formula, symmetry, case, theory, remark, calculated band gap [eV], experiment
Ba2CoMoO6, Fm-3m, -, optB88-vdW+SOC, -, 0.00, -
Sr3Hf2S7, I4/mmm, cell parameters taken from Ba3Hf2S7, r2SCAN meta-GGA, -, 1.03, -
Re3Si, Pm-3n, -, HISS, -, 0.00, -
Ti3Nb2Cr2, C2/m, cell parameters taken from Ti3Nb2Mo2, HSE06 hybrid DFT, -, 0.00, -
Bi2S3, Pccn, -, r2SCAN meta-GGA, -, 1.91, "Bi2S3 (orthorhombic, Pnma): band gap 1.3 eV"
C14H18Br2At2N2, P-1, at 4.5 GPa, DFT (PBEsol), -, 1.95, -
W2Mo2CrC5, Amm2, -, DFT (PBEsol), -, 0.00, -
NbPd2Al, P4/mmm, -, DFT (PBEsol), -, 0.00, -
CCl3F3Ge, C2/m, -, evGW@r2SCAN, -, 9.68, -
Hf2CAs, P63/mmc, (0001) in-plane biaxial strain of -2%, DFT (PBEsol), -, 0.00, -
BaPdZn3, Pm-3m, -, HSEsol, -, 0.00, -
HfTiCr4, Pmma, -4.5% uniaxial strain along [100], HSE06 hybrid DFT, -, 0.00, -
Na3BrI2, P1, Cm atomic arrangement with 56% mixed pairs, DD-RSH-CAM, -, 6.47, -
Ag2ZnSnSTe3, Cm, (001) in-plane biaxial strain of +2%, HSE06 hybrid DFT, -, 0.44, -
VPtS4, P-3m1, -, r2SCAN+rVV10, -, 0.00, -
C8H10N2O6, P1, -, r2SCAN+D3(BJ), -, 3.09, -
Rb2AgYF6, Fm-3m, -, B3LYP, -, 5.06, -
RbPbGeO3F, P-6m2, -, r2SCAN0, -, 5.14, -
HfTaC2, R-3m, "(10-10) plane strained biaxially by -3%, remaining dimensions unchanged", DFT (PBEsol), -, 0.00, -
Mo, I4/mmm, -, HSEsol, -, 0.00, "Mo (Im-3m): band gap 0 eV (a metal, no gap)"
SrNiSO6, P312, "+1% biaxial strain in the (0001) plane, other dimensions held", LAK, -, 1.76, -
Pt2NiCu9, Cmmm, +3% biaxial strain in the (001) plane, HSE06 hybrid DFT, -, 0.00, -
MgTe, R-3m, -, r2SCAN+D3(BJ), -, 2.50, MgTe (phase not stated): band gap 3.49 eV
HBr phase III, Cmc21, (001) in-plane biaxial strain of +1.2%, r2SCAN+D3(BJ), -, 5.29, -
C10H6Cl2AgI4N2, P-1, cell parameters taken from C10H6Cl2CuI4N2, vdW-DF2, "doubtful: the cells may be in different spin or electronic states, so their differences needn't come from the stated change", 0.00, -
ordered Mg0.75Zn0.25Ge0.5Si0.5O3, P1, -, r2SCAN meta-GGA, -, 3.78, -
ordered Rb0.5Na2.5As, Immm, (010) in-plane biaxial strain of -1%, PBEsol+D3(BJ), -, 0.00, -
Fe5Pt4Ni, P4/mmm, "ε = +1.5% along [001], all other strain components zero", HSE06 hybrid DFT, -, 0.00, -
Ti5CrMn6, Immm, "ε = +3% along [010], all other strain components zero", r2SCAN meta-GGA, -, 0.00, -
AuSnSb, F-43m, -, r2SCAN+D3(BJ), -, 0.00, -
Ni3Fe, I4/mmm, -, r2SCAN meta-GGA, -, 0.00, -
MgGeO3, P21/m, at p = 4 GPa, DD-RSH-CAM, -, 7.37, "MgGeO3 (Pbca) at ambient pressure: optical gap 5.68 eV (polycrystal, 295 K, diffuse reflectance)"